Calculations on ZrOs3B2 in P6/mmm, no. 191 with MS-B86bl yield a volume of 13 Å³ per atom.
With r2SCAN+D3(BJ)+SOC, we obtain for LaYBi in P4/nmm, no. 129 a volume of 32 Å³ per atom.
Calculations on Cu2HgSiS2Se2 in P1, no. 1 with r2SCAN yield a volume of 21 Å³ per atom.
With PBEsol, we obtain for Zr2IrPtGaAl in Amm2, no. 38 (remark: doubtful: it relaxed to a cell whose proportions differ from the given one's by over 8%) a volume of 17 Å³ per atom.
Calculations on Ag2HgSiOTe2Se in Cm, no. 8 with r2SCAN yield a volume of 27 Å³ per atom.
With EAM (force field), we obtain for AgAl in Fd-3m, no. 227 a volume of 17 Å³ per atom. In the lab, AgAl (R-3m) shows a volume of 17.18 Å³/atom (diffraction).
With SevenNet-l3i5 (machine-learned potential), we obtain for LaCuO3 in Pbcm, no. 57 a volume of 14 Å³ per atom. Measurements on LaCuO3 (P4/mmm) find a volume of 11.59 Å³/atom (diffraction).
With r2SCAN, we obtain for ZrCu2Ga in P63/mmc, no. 194 a volume of 15 Å³ per atom.
With PBEsol, we obtain for Ag2Si4Bi5As in P1, no. 1 a volume of 29 Å³ per atom.
Calculations on Hg2Zn3Se3Te2 in Cm, no. 8 with PBEsol yield a volume of 27 Å³ per atom.
Calculations on CsHg2GaSe4 in I222, no. 23 with r2SCAN yield a volume of 33 Å³ per atom.
Calculations on CaMgAgAu4 in I-4m2, no. 119 with PET-OMAD-S (machine-learned potential) yield a volume of 19 Å³ per atom.